crystal, symmetry, case, functional, remark, compression modulus [GPa], observed
dhcp Al, P63/mmc, -, PBEsol, -, 82, Al (Fm-3m): bulk modulus = 70 GPa
TiAlCo₆, "P4/mmm, No. 123", -, MACE-MPA-0 (machine-learned potential), -, 172, -
PdCu5Sn6, P-3m1, -, PET-OMAD-S (machine-learned potential), -, 88, -
Ti2HfCN2, P3m1, -, PET-OMat-S (machine-learned potential), -, 252, -
GeSi2, P3m1, on the lattice of SnSi2, PBEsol, -, 36, -
NbMoN₂, "Pmm2, No. 25", -, MACE-MPA-0 (machine-learned potential), -, 393, -
In₆P₃As₂Sb, "P4̄m2, No. 115", -, PBEsol, -, 58, -
Ge₃S₂Se, "P3̄m1, No. 164", -, MACE-MPA-0 (machine-learned potential), -, 67, -
CdIn₂SnO₆, "P6̄m2, No. 187", -, MACE-MPA-0 (machine-learned potential), -, 92, -
Sn₂Si₃CGe₄, "R3m, No. 160", -, PET-OMAD-S (machine-learned potential), -, 75, -
ZrGeO₄, "R3̄m, No. 166", -, MACE-MPA-0 (machine-learned potential), doubtful: it relaxed to a cell whose proportions differ from the given one's by over 8%, 212, ZrGeO4 (I41/a): bulk modulus = 238 GPa
GaSb, "F4̄3m, No. 216", on the lattice of InSb, PBEsol, -, 17, "unstrained GaSb (zincblende, F-43m): bulk modulus = 56.3 GPa"
Ru₄GeSi₃, "R3, No. 146", -, PET-OMat-S (machine-learned potential), -, 187, -
Sc₂InAl₂N₅, "R3̄m, No. 166", -, MACE-MPA-0 (machine-learned potential), -, 210, -
Ge₃C, "P4̄m2, No. 115", -, LDA, -, 101, -
InBi, P63/mmc, -, LDA, -, 53, -
Sr2ZrHfO6, Pmm2, -, SevenNet-l3i5 (machine-learned potential), -, 144, -
Fe₂Co₅, "I4/mmm, No. 139", -, EAM (force field), -, 157, -
PtSSe, "P3m1, No. 156", -, PBE+D3(BJ), -, 55, -
CaBaO₄, "P2₁/c, No. 14", -, MACE-MPA-0+D3(BJ) (machine-learned potential), -, 89, -
ZrSi₃O₈, "P2/m, No. 10", -, r2SCAN+D3(BJ)-ATM, -, 284, -
CuPtSb, F-43m, -, r2SCAN, -, 134, -
cubic KNbO₃, -, -, PBEsol, -, 191, KNbO3 (Amm2): bulk modulus = 142 GPa (high-pressure X-ray diffraction)
Mn₂PdNi₅, "Pmmm, No. 47", -, PET-OMat-S (machine-learned potential), -, 172, -